Calculated properties

crystal; space group; case; functional; remark; theoretical bandgap energy [eV]; measured
NaNbWO₆; P-42₁m, tetragonal; +0.5% (001) biaxial strain; HSE; -; 3.90; -
BaHfV2O8; P-3m1; -; optPBE-vdW; -; 3.00; -
Cd₆S₂SeTe₃; P3m1, trigonal; -0.8% (10-10) biaxial strain; GGA-PBEsol; -; 0.00; -
chloranil (C₆Cl₄O₂); -; +3% (001) biaxial strain; r2SCAN+D3(BJ); -; 1.62; -
wurtzite CdSe; P63mc; +4.5% shear strain between [11-20] and [0001]; HSE; -; 1.46; unstrained CdSe (hexagonal, P63mc): band gap 1.74 eV
MoCo4Al5; P4/mmm; +2.4% biaxial strain in the (001) plane, other dimensions held; WC; -; 0.00; -
NbMoSi; Pnma, orthorhombic; 15 GPa; PBEsol+DMFT; -; 0.00; -
4H-tin disulfide; -; -2% axial strain in the [11-20] direction; r²SCAN; -; 1.63; unstrained SnS2 (4-layer polytype, P63mc): band gap 2.22 eV (optical absorption)
Ru₅Ir; Cmmm, orthorhombic; at the lattice parameters of Fe₅Ir; GGA-PBEsol; -; 0.00; -
LaCdGa; P6₃/mmc, hexagonal; -; HISS; -; 0.00; -
Sr₄CuAuAs₂; P4/mmm, tetragonal; P4/mmm ordering, 100% unlike pairs; WC; doubtful: the gap is so narrow that the bands may be crossed or inverted; 0.12; -
CaGeSe2O8; R-3m; on the lattice of CaGeS2O8; HSE; -; 3.08; -
Ni2PtAl3; P3m1; -1% biaxial strain in the (10-10) plane; PBEsol+DMFT; -; 0.00; -
rock-salt yttrium monoselenide; -; 1.5 GPa; r²SCAN; -; 0.00; YSe (Fm-3m) at ambient pressure: band gap 0 eV (a metal, no gap)
VCr₂MgB₄; Pmmm, orthorhombic; -; PBEsol+DMFT; -; 0.00; -
C₁₄H₄Se₁₂; P-1, triclinic; at the lattice parameters of C₁₄H₄S₁₂; HSE06+D3(BJ); -; 1.28; -